First-principles data

DFT-r2SCAN predicts that Nb2TiSiC4 in P3m1 (under uniaxial strain of +1.6% in the [11-20] direction) has a unit-cell edge length a of 3.345 Å, a lattice parameter c of 10.62 Å, a volumetric mass density of 4.956 g cm⁻³, a mean nearest-neighbour distance of 1.995 Å, a min. Nb–1NN distance of 2.059 Å and a maximum first-shell Nb–neighbour separation r_max of 2.094 Å.

rigid-ion Morse (force field) gives ordered CaSi0.5Ge0.5O3 in Fm-3m a G_Hill of 114.9 GPa, an isotropic Young's modulus in the Voigt–Reuss–Hill (VRH) scheme of 294.5 GPa, a highest zone-center phonon frequency of the computed cell of 999.9 cm-1, a VRH Poisson's ratio of 0.281, a longitudinal wave velocity of the polycrystalline aggregate of 9.099 km/s and a vt (polycrystal) of 5.020 km/s.

AM05 predicts that γ-tellurium dioxide in P2_12_12_1 (under uniaxial strain of -3.6% in the [100] direction) has an atomic volume of 15.3 Å³ per atom. As measured, unstrained TeO2 (P212121) has a volume of 15.23 Å³/atom (diffraction).

DFT-PBEsol gives Sc4P3S in Cmmm a lowest optical-branch frequency at the BZ center (negative for an imaginary mode) of 147.8 cm-1.

vdW-DF3-opt2 predicts that TiRu2 in P-6m2 (in the MoRu2 lattice) has an electronic density of states near the Fermi level (within about 0.2 eV) of 1.150 states/eV per atom.

optB88-vdW gives MgCd5S2Te4 in P3m1 (remark: doubtful: the cell isn't fully relaxed) an atomic volume of 32.6 Å³ per atom.

rVV10 gives ordered In0.5Al0.5S0.5Se0.5 in Pm a calculated band gap of 0.74 eV.

DFT-r2SCAN gives Ta4Nb4MnFe in Cmmm an atomic volume of 16.4 Å³ per atom.

DFT-PBEsol predicts that YAP (yttrium orthoaluminate) (-2.4% biaxial strain parallel to (001)) has a low-frequency dielectric constant of 16.7. As measured, unstrained YAlO3 (orthorhombic, Pnma) has a static permittivity of 16 (at 1 MHz).

DFT-r2SCAN gives Ti3Fe2Ga in P4/mmm an electronic density of states near the Fermi level (within about 0.2 eV) of 0.523 states/eV per atom.

PET-OMAD-S (machine-learned potential) gives Sc2ZnSb in Amm2 (remark: without LO-TO splitting) a highest-frequency Γ mode without LO–TO splitting of 235 cm-1.

DFT-PBEsol gives Zr2Pt2GaSb in I-42d a ΘD (elastic) of 301.1 K.

DFT-HSE06 predicts that ZrAgGe2 in P4/nmm (remark: without LO-TO splitting) has a highest-frequency Γ mode without LO–TO splitting of 223 cm-1.

DFT-r2SCAN gives ordered Mo0.5W0.5Ge2 in Cmmm (at 6 gigapascals) (remark: without LO-TO splitting) a highest-frequency Γ mode without LO–TO splitting of 281 cm-1.

HISS predicts that SnPb3S3Se in R3m has a calculated Eg (direct) of 0.628 eV.

PET-OMat-S (machine-learned potential) predicts that ordered Mg0.5Zn0.5O in P4/nmm (-1% biaxial strain parallel to (001)) has an atomic volume of 9.8 Å³ per atom.

TM gives CdZn2Te3 in Cmc21 a calculated band gap of 1.24 eV.

MACE-MPA-0+D3(BJ) (machine-learned potential) gives ordered Cd0.8Zn0.2Te in R3m a bulk elastic modulus of 41 GPa.

evGW@r2SCAN gives SiBr3 (hexabromodisilane) in R-3 (at 4 gigapascals) (remark: doubtful: the step to a band edge, which was taken from another method's bands, may not hold here) a calculated Eg (direct) of 6.804 eV.

DFT (LDA) gives NbMoS2Se2 in P-6m2 an electronic density of states near the Fermi level (within about 0.2 eV) of 0.547 states/eV per atom.

B3PW91 gives PbSi5 in C2/m (-1.2% biaxial strain parallel to (001)) a calculated Eg (direct) of 0.931 eV.

DFT-HSE06 gives Ti4W in I4/m an electronic density of states near the Fermi level (within about 0.2 eV) of 1.120 states/eV per atom.

rSCAN predicts that NiGe2 (nickel digermanide) in Fm-3m has an atomic volume of 15.2 Å³ per atom.

SevenNet-l3i5 (machine-learned potential) gives MgLa2 in Cmcm (+0.5% biaxial strain in the (001) plane) a strain energy per atom of 0.264 meV atom⁻¹ and an average of the two in-plane principal stresses (tension taken as positive) of 0.255 GPa.

PET-MAD-S 1.6 (machine-learned potential) gives Ag3Au3H4F2 in Cm (remark: without LO-TO splitting) a highest-frequency Γ mode without LO–TO splitting of 1911 cm-1.

TM predicts that Nb2Mo3 in R-3m (at 2 gigapascals) has an atomic volume of 16.3 Å³ per atom.

WC predicts that Cd2MgZn3S2Se4 in P1 has an effective mass of electrons of 0.12 m₀.

DFT-HSE06 predicts that K2PbSnCl6 in R3 has a calculated Eg (direct) of 3.697 eV.

r2SCAN+SOC gives YLu5Ru4In2 in I4/mmm an atomic volume of 20.6 Å³ per atom.

rVV10 predicts that SnSTe in C2/m (remark: without LO-TO splitting) has a highest-frequency Γ mode without LO–TO splitting of 254 cm-1.

SOGGA gives Ra2LaPO6 in Fm-3m a calculated band gap of 4.43 eV.

DFT-HSE06 gives PbGaAlS4 in P4/nbm a unit-cell edge length a of 7.437 Å, a lattice parameter c of 5.964 Å, a volumetric mass density of 4.351 g cm⁻³ and a mean nearest-neighbour distance of 2.386 Å.